Calculated properties

Task: estimate the HSEsol result for Nb4Ta3 in I4/mmm (-0.75% biaxial strain in the (110) plane).
Answer: computed VBM–CBM gap 0.0 eV

Task: estimate the r2SCAN result for CdZn2BeSe4 in P-42m.
Answer: volumetric mass density 5.211 g/cm^3, mean nearest-neighbour (NN) spacing 2.368 Å, a-axis lattice constant 5.687 Å, lattice constant c 5.596 Å and Se-site bond length averaged over the 4 nearest neighbours 2.455 Å

Task: estimate the PET-OMat-S (machine-learned potential) result for SnPb2STe2 in P3m1 (-0.8% biaxial strain in the (0001) plane).
Answer: E(ε) − E(0) 0.697 meV per atom and mean in-plane stress σ_∥ (positive = tensile) -0.431 GPa

Q: What does HSE06 give for aluminium sulfide in R-3?
A: The computed min. direct gap is 3.390 eV.
In experiments on Al2S3 (P61), the band gap is 4.1 eV.

Q: What does r²SCAN+D3(BJ) give for HgAsP in Cm?
A: The computed VBM–CBM gap is 0.6 eV.

Q: What does PBEsol give for PbAuAsO4 in P-1?
A: The atomic volume is 16 Å³ per atom.

Q: What does PBE0-1/3 give for Cd5SeTe4 in I-4?
A: The computed min. direct gap is 2.550 eV.
In experiments on Cd5SeTe4 (alloy, F-43m), the band gap is 1.43 eV (photoluminescence).

Q: What does r2SCAN give for Ge5Si2C in P3m1 (-0.75% uniaxial strain along [11-20])?
A: The a-axis lattice constant is 3.789 Å, the lattice constant c is 12.44 Å, the volumetric mass density is 4.655 g/cm^3, the mean nearest-neighbour (NN) spacing is 2.226 Å, the shortest Ge–neighbor distance in the first coordination shell is 2.255 Å and the distance from Ge to its farthest first-shell neighbor is 2.461 Å.

Q: What does HSE06 give for PtMo3Nb4 in Pmmm (remark: without LO-TO splitting)?
A: The maximum zone-center phonon frequency (no LO-TO splitting) is 264 1/cm.

Q: What does PBEsol+DMFT give for VNbMgO2F8 in Cm (+1.2% uniaxial strain along [100])?
A: The largest long-lived d-shell local moment in the paramagnetic state is 0.000 Bohr magnetons and the largest instantaneous d-shell magnetic moment is 1.374 Bohr magnetons.

Q: What does r2SCAN give for NbSrNO2 in I4cm?
A: The a-axis lattice constant is 5.577 Å, the lattice constant c is 8.627 Å, the volumetric mass density is 5.608 g/cm^3 and the mean nearest-neighbour (NN) spacing is 2.049 Å.

Task: estimate the PBEsol result for TaRu5Si4 in P4/mmm.
Answer: lowest Γ-point phonon frequency excluding acoustic modes (imaginary reported as negative) 40.94 1/cm

Q: What does BEEF-vdW give for Cs2SN2 in R-3m?
A: The θ_D^el is 152.8 K.

Task: estimate the PET-OMat-S (machine-learned potential) result for CoNi in Fddd.
Answer: frequency of the highest optical mode at Γ in the computed cell 277.1 1/cm

Q: What does r2SCAN give for zinc silicate phase II (at 3 GPa)?
A: The computed VBM–CBM gap is 3.5 eV.
As measured, Zn2SiO4 (willemite, R-3) at ambient pressure has a band gap of 5.4 eV.

Q: What does r2SCAN give for Ag3CuAl4 in P4/mmm?
A: The lowest Γ-point phonon frequency excluding acoustic modes (imaginary reported as negative) is 30.14 1/cm.